Computed values

Formula; Symmetry; System; Method; Remark; Result; observed
rutile germania; P4₂/mnm, tetragonal; neutral vacant germanium site (Va_Ge), -2% biaxial strain in the (001) plane, 24-atom supercell; GGA-PBEsol; doubtful: the moment doesn't fit the electron count, so bands are partly filled on this k-mesh; "computed largest E_g near the Fermi energy 1.985 eV; computed energy separation between the highest filled and lowest empty states 0.000 eV"; undoped GeO2 (rutile, P42/mnm): band gap 4.68 eV (10 K, optical absorption)
monoclinic hafnia; -; (010) face, 10.4 Å thick; RPBE; doubtful: it includes the strain energy of another functional's geometry; γ_surf 2.25 J/m^2; -
W₃MoS₅Se₃; Cm, monoclinic; neutral vacant sulfur site (Va_S) (site 5 of 5), vs. pure elements, 24 atoms/cell; PBE+D3(BJ); -; E_form 3.56 eV; -
BiSb3Se4Te2; Pm; sheet, 1 layer; HSE06; -; E_vac − E_CBM 4.53 eV; -
SnSi3; Cmcm; (001) surface, 4.0 Å film, hydrogen-capped; r²SCAN; -; "centre-to-centre vertical distance between the film's highest and lowest atoms other than hydrogen 2.053 Å; shortest distance between non-H atoms 2.338 Å"; -
yttrium indium nitride YInN₂; P4/mmm, tetragonal; (110) face, 9.5 Å thick; GGA-PBEsol; doubtful: the k-mesh, or the interpolation on it, may be too coarse; D(E_F) 0.047 states/eV per atom; -
TaNbAsP; Imm2, orthorhombic; silicon-for-phosphorus substitution (Si_P), with 20% silicon; PW91; -; D(E) averaged from about 0.4 eV below to about 0.4 eV above E_F 0.302 states/eV per atom; -
Pt₂Ni₆GeSi₃; Pm, monoclinic; neutral vacant platinum site (Va_Pt) (next to 7 Ni, 1 Pt and 5 Si), vs. pure elements, 24 atoms/cell; MACE-MPA-0 (machine-learned potential); -; E_form 1.31 eV; -